Simulation summary

## Ca2V2O7 (C2/m, No. 12)
r2SCAN+U results
volume: 15 Å³/atom

## Cs2MgSnTe4 (I-42m, No. 121)
r2SCAN+rVV10 results
volume: 39 Å³/atom

## (NO2)2(S3O10) (Cc, No. 9)
r2SCAN+rVV10 results
volume: 13 Å³/atom
expt.: volume = 13.88 Å³/atom (diffraction)

## ordered Bi2Te2.5S0.5 (Cm, No. 8)
rev-vdW-DF2 results
volume: 34 Å³/atom

## Ba3Mo2O9 (R-3c, No. 167)
r²SCAN results
volume: 15 Å³/atom

## ordered Mg0.8Zn0.2O (I4/m, No. 87)
r2SCAN+rVV10 results
volume: 9 Å³/atom

## BaBi2O4 (C2/m, No. 12)
r2SCAN+rVV10 results
volume: 19 Å³/atom

## Co8Al16B (R3m, No. 160), ISPIN = 1
r²SCAN results
volume: 13 Å³/atom

## Zr2TcIn (P4/mmm, No. 123)
r²SCAN results
volume: 20 Å³/atom

## Ca4Al6O12S (I-43m, No. 217)
r²SCAN results
volume: 16 Å³/atom

## Zn17W18TcN36 (Cm, No. 8)
r²SCAN results
volume: 10 Å³/atom

## Ba8AgTa7O16N8 (P4mm)
r²SCAN results
volume: 14 Å³/atom

## Sc5SbTe4 (I4/m, No. 87)
r2SCAN+rVV10 results
volume: 25 Å³/atom

## ScAg2Sn (P4/mmm, No. 123)
r²SCAN results
volume: 20 Å³/atom

## tetradymite-type Sb2Te2Se (R-3m, No. 166)
r2SCAN+rVV10 results
volume: 31 Å³/atom
expt.: volume = 30.32 Å³/atom (302 K, diffraction)

## MgXe7I8F56 (C2/m, No. 12)
r2SCAN+rVV10 results
volume: 16 Å³/atom

## Ta2Ge (I4/mmm, No. 139)
r²SCAN results
volume: 17 Å³/atom

## Ge(TeO3)2 (P21/c, No. 14)
HSE results
volume: 15 Å³/atom
expt.: volume = 14.81 Å³/atom (293 K, diffraction)

## ZrGeTe3 (Pnma, No. 62)
r2SCAN+rVV10 results
volume: 32 Å³/atom

## leiteite (ZnAs2O4)
r2SCAN+rVV10 results
volume: 14 Å³/atom
expt.: volume = 14.33 Å³/atom (diffraction)

## YC (C2/m)
rev-vdW-DF2 results
volume: 18 Å³/atom

## KNdO2 (R-3m, No. 166)
r²SCAN results
volume: 18 Å³/atom

## Nb3WMo6 (P21/m, No. 11)
r²SCAN results
volume: 16 Å³/atom

## Hg2Sb2O7 (Fd-3m, No. 227)
GGA-PBEsol results
volume: 13 Å³/atom